DFT results

Task: estimate the r²SCAN+rVV10 result for TlSiI3 (space group Pna21).
Answer: cell volume per atom 37.3 Å³/atom

Q: What does r²SCAN give for AgCoCrS3 (space group #160)?
A: The cell volume per atom is 19.1 Å³/atom.

Task: estimate the r²SCAN result for Os6GaB3 (space group #187).
Answer: cell volume per atom 11.8 Å³/atom

Task: estimate the r²SCAN result for CsNa4Pt (space group #140).
Answer: cell volume per atom 40.3 Å³/atom

Task: estimate the GGA-PBE result for Cr3Ge (space group Pm-3n).
Answer: cell volume per atom 12.0 Å³/atom

Q: What does r²SCAN+D4 give for Li2SiO3 (space group #36)?
A: The cell volume per atom is 9.7 Å³/atom.
Experimentally, it has a volume of 9.83 Å³/atom (298 K, diffraction).

Task: estimate the r²SCAN+rVV10 result for CsReCl5 (space group #123).
Answer: cell volume per atom 33.1 Å³/atom

Task: estimate the r²SCAN result for SrGeIrO6 (space group P312).
Answer: cell volume per atom 13.4 Å³/atom

Task: estimate the r²SCAN+rVV10 result for ErAuSb (space group #216).
Answer: cell volume per atom 25.0 Å³/atom

Q: What does r²SCAN+U give for Li2CrVO4 (space group #74)?
A: The cell volume per atom is 8.8 Å³/atom.

Q: What does r²SCAN give for FeTa4S8 (space group #194)?
A: The cell volume per atom is 18.1 Å³/atom.

Q: What does r²SCAN0 give for LiBF4 (space group #63)?
A: The cell volume per atom is 10.1 Å³/atom.
Experiment gives LiBF4 (P3121) a volume of 12.67 Å³/atom (200 K, diffraction).

Q: What does r²SCAN give for α-Ti3SiC2?
A: The cell volume per atom is 12.0 Å³/atom.
When it is measured, the volume is 11.89 Å³/atom (diffraction).

Q: What does r²SCAN+rVV10 give for K3TaMn2As4 (space group #8)?
A: The cell volume per atom is 27.0 Å³/atom.

Q: What does r²SCAN give for GdMgPt (space group #189)?
A: The cell volume per atom is 21.6 Å³/atom.
In the lab, it shows a volume of 21.44 Å³/atom (diffraction).

Q: What does r²SCAN give for Ba2Al2ThO7 (space group C2/c)?
A: The cell volume per atom is 15.7 Å³/atom.